Within PET-OMAD-S+D3(BJ) (machine-learned potential), trigonal Ge1 S3 Tl1 (No. 162) is found to have an elastic stiffness coefficient c44 of 9.68 GPa and a Poisson's ratio from the Hill-averaged bulk and shear moduli of 0.318. rhombohedral Ba3 Pd8 Pt1 (No. 166) (fixed Ca3PtPd8 cell) was studied in PET-OMAD-S (machine-learned potential), where its elastic stiffness coefficient c44 equals 52.51 GPa, its Poisson's ratio from the Hill-averaged bulk and shear moduli equals 0.356, its longitudinal wave velocity of the polycrystalline aggregate equals 4.543 km/s, its polycrystalline transverse sound velocity equals 2.148 km/s and its elastic Debye temperature θD equals 275.3 K. YSc5AlN7 (R3m) was studied in SevenNet-l3i5 (machine-learned potential), where its elastic stiffness coefficient c44 equals 113.9 GPa, its Poisson's ratio from the Hill-averaged bulk and shear moduli equals 0.255, its longitudinal wave velocity of the polycrystalline aggregate equals 8.622 km/s, its polycrystalline transverse sound velocity equals 4.942 km/s and its elastic Debye temperature θD equals 723.1 K. Within EAM (force field), trigonal Co4 Ni3 Pt3 (No. 156) is found to have an elastic stiffness coefficient c44 of 56.15 GPa, a Poisson's ratio from the Hill-averaged bulk and shear moduli of 0.364, a longitudinal wave velocity of the polycrystalline aggregate of 4.356 km/s, a polycrystalline transverse sound velocity of 2.014 km/s and an elastic Debye temperature θD of 294.4 K. rhombohedral Li4 P2 Zn1 (No. 166) was studied in MACE-MPA-0 (machine-learned potential), where its elastic stiffness coefficient c44 equals 5.46 GPa and its Poisson's ratio from the Hill-averaged bulk and shear moduli equals 0.313. hexagonal Au1 Ni2 Sn3 (No. 194) was studied in SevenNet-0 (machine-learned potential), where its elastic stiffness coefficient c44 equals 31.77 GPa, its Poisson's ratio from the Hill-averaged bulk and shear moduli equals 0.389, its longitudinal wave velocity of the polycrystalline aggregate equals 3.618 km/s, its polycrystalline transverse sound velocity equals 1.544 km/s and its elastic Debye temperature θD equals 193.7 K. Within SevenNet-0 (machine-learned potential), rhombohedral C3 N2 Nb1 Ti4 (No. 166) is found to have an elastic stiffness coefficient c44 of 164.4 GPa, a Poisson's ratio from the Hill-averaged bulk and shear moduli of 0.284, a longitudinal wave velocity of the polycrystalline aggregate of 9.035 km/s, a polycrystalline transverse sound velocity of 4.962 km/s and an elastic Debye temperature θD of 758.3 K. tetragonal Au2 Mg3 Ni1 (No. 123) was studied in PET-OMat-S (machine-learned potential), where its elastic stiffness coefficient c44 equals 54.15 GPa, its Poisson's ratio from the Hill-averaged bulk and shear moduli equals 0.327, its longitudinal wave velocity of the polycrystalline aggregate equals 3.777 km/s, its polycrystalline transverse sound velocity equals 1.914 km/s and its elastic Debye temperature θD equals 250.0 K. Within SevenNet-l3i5 (machine-learned potential), Zr3TaAl2C2 (P-3m1) is found to have an elastic stiffness coefficient c44 of 70.41 GPa, a Poisson's ratio from the Hill-averaged bulk and shear moduli of 0.295, a longitudinal wave velocity of the polycrystalline aggregate of 5.751 km/s, a polycrystalline transverse sound velocity of 3.101 km/s and an elastic Debye temperature θD of 401.8 K. Within SevenNet-0 (machine-learned potential), trigonal Ba1 Cu2 Mg1 P2 (No. 164) is found to have an elastic stiffness coefficient c44 of 23.39 GPa, a Poisson's ratio from the Hill-averaged bulk and shear moduli of 0.369, a longitudinal wave velocity of the polycrystalline aggregate of 4.682 km/s, a polycrystalline transverse sound velocity of 2.134 km/s and an elastic Debye temperature θD of 268.0 K. Within PET-MAD-S 1.6 (machine-learned potential), Sc2In3AlN6 (P3m1) is found to have an elastic stiffness coefficient c44 of 111.3 GPa, a Poisson's ratio from the Hill-averaged bulk and shear moduli of 0.252, a longitudinal wave velocity of the polycrystalline aggregate of 7.463 km/s, a polycrystalline transverse sound velocity of 4.296 km/s and an elastic Debye temperature θD of 631.1 K. cubic Li1 Nb1 Pt1 Zn1 (No. 216) was studied in PBEsol, where its elastic stiffness coefficient c44 equals 123.5 GPa, its Poisson's ratio from the Hill-averaged bulk and shear moduli equals 0.301, its longitudinal wave velocity of the polycrystalline aggregate equals 5.033 km/s, its polycrystalline transverse sound velocity equals 2.687 km/s and its elastic Debye temperature θD equals 368.3 K. Ba2TlVO6 (R-3) was studied in PET-OMAD-S (machine-learned potential) (remark: doubtful: the cell is unstable against strain in DFT), where its elastic stiffness coefficient c44 equals 49.33 GPa, its Poisson's ratio from the Hill-averaged bulk and shear moduli equals 0.416, its longitudinal wave velocity of the polycrystalline aggregate equals 4.711 km/s, its polycrystalline transverse sound velocity equals 1.784 km/s and its elastic Debye temperature θD equals 251.1 K. Within MACE-MPA-0 (machine-learned potential), tetragonal Cd5 Ni2 Zr1 (No. 139) is found to have an elastic stiffness coefficient c44 of 33.61 GPa, a Poisson's ratio from the Hill-averaged bulk and shear moduli of 0.349, a longitudinal wave velocity of the polycrystalline aggregate of 3.659 km/s, a polycrystalline transverse sound velocity of 1.761 km/s and an elastic Debye temperature θD of 222.5 K. tetragonal Au1 Os2 Y3 (No. 123) was studied in PET-OMat-S (machine-learned potential), where its elastic stiffness coefficient c44 equals 40.12 GPa, its Poisson's ratio from the Hill-averaged bulk and shear moduli equals 0.323, its longitudinal wave velocity of the polycrystalline aggregate equals 3.734 km/s, its polycrystalline transverse sound velocity equals 1.909 km/s and its elastic Debye temperature θD equals 230.7 K. rhombohedral Au3 K1 Rb2 Sb2 (No. 166) was studied in MACE-MPA-0 (machine-learned potential), where its elastic stiffness coefficient c44 equals 3.74 GPa, its Poisson's ratio from the Hill-averaged bulk and shear moduli equals 0.406, its longitudinal wave velocity of the polycrystalline aggregate equals 2.079 km/s, its polycrystalline transverse sound velocity equals 0.829 km/s and its elastic Debye temperature θD equals 86.05 K. TaNbS5 (P4/nmm) was studied in MACE-MPA-0 (machine-learned potential) (remark: doubtful: it relaxed to a cell whose proportions differ from the given one's by over 8%), where its elastic stiffness coefficient c44 equals 12.24 GPa, its Poisson's ratio from the Hill-averaged bulk and shear moduli equals 0.323, its longitudinal wave velocity of the polycrystalline aggregate equals 3.824 km/s, its polycrystalline transverse sound velocity equals 1.957 km/s and its elastic Debye temperature θD equals 216.5 K. Within MACE-MPA-0 (machine-learned potential), tetragonal Al2 O6 Pb1 Zr1 (No. 123) is found to have an elastic stiffness coefficient c44 of 125.1 GPa, a Poisson's ratio from the Hill-averaged bulk and shear moduli of 0.233, a longitudinal wave velocity of the polycrystalline aggregate of 6.725 km/s, a polycrystalline transverse sound velocity of 3.969 km/s and an elastic Debye temperature θD of 596.9 K. tetragonal ordered InP0.25Sb0.75 (No. 121) (fixed In4AsSb3 cell) was studied in r2SCAN, where its elastic stiffness coefficient c44 equals 31.47 GPa, its Poisson's ratio from the Hill-averaged bulk and shear moduli equals 0.260, its longitudinal wave velocity of the polycrystalline aggregate equals 3.760 km/s, its polycrystalline transverse sound velocity equals 2.142 km/s and its elastic Debye temperature θD equals 220.0 K. hexagonal Hf1 N2 Si1 Zr4 (No. 187) was studied in SevenNet-0 (machine-learned potential), where its elastic stiffness coefficient c44 equals 32.88 GPa, its Poisson's ratio from the Hill-averaged bulk and shear moduli equals 0.379, its longitudinal wave velocity of the polycrystalline aggregate equals 4.868 km/s, its polycrystalline transverse sound velocity equals 2.149 km/s and its elastic Debye temperature θD equals 280.4 K. Within HSE06, rock-salt yttrium monosulfide (No. 225) is found to have an elastic stiffness coefficient c44 of 22.00 GPa, a Poisson's ratio from the Hill-averaged bulk and shear moduli of 0.310, a longitudinal wave velocity of the polycrystalline aggregate of 5.763 km/s, a polycrystalline transverse sound velocity of 3.025 km/s and an elastic Debye temperature θD of 366.1 K. Experiment gives it a C44 of 30 GPa, a Poisson's ratio of 0.284 (single crystal, isotropic average of ultrasonic single-crystal elastic constants), a longitudinal speed of sound of 5.79 km/s (from the elastic constants, on a single crystal), a transverse speed of sound of 3.18 km/s (from the elastic constants, on a single crystal) and a Debye temperature of 387 K (NaCl structure, from elastic constants). rhombohedral Cr2 Hf2 N7 Ti3 (No. 160) was studied in PET-OMat-S (machine-learned potential), where its elastic stiffness coefficient c44 equals 163.2 GPa, its Poisson's ratio from the Hill-averaged bulk and shear moduli equals 0.246, its longitudinal wave velocity of the polycrystalline aggregate equals 7.272 km/s, its polycrystalline transverse sound velocity equals 4.221 km/s and its elastic Debye temperature θD equals 648.4 K. Within r2SCAN, tetragonal ordered Ge0.5Sn0.5Te (No. 123) is found to have an elastic stiffness coefficient c44 of 22.63 GPa, a Poisson's ratio from the Hill-averaged bulk and shear moduli of 0.199, a longitudinal wave velocity of the polycrystalline aggregate of 3.904 km/s, a polycrystalline transverse sound velocity of 2.393 km/s and an elastic Debye temperature θD of 254.4 K. Within PET-MAD-S 1.6 (machine-learned potential), rhombohedral Cd5 Se6 Te2 Zn3 (No. 160) is found to have an elastic stiffness coefficient c44 of 16.10 GPa, a Poisson's ratio from the Hill-averaged bulk and shear moduli of 0.331, a longitudinal wave velocity of the polycrystalline aggregate of 3.610 km/s, a polycrystalline transverse sound velocity of 1.815 km/s and an elastic Debye temperature θD of 199.7 K.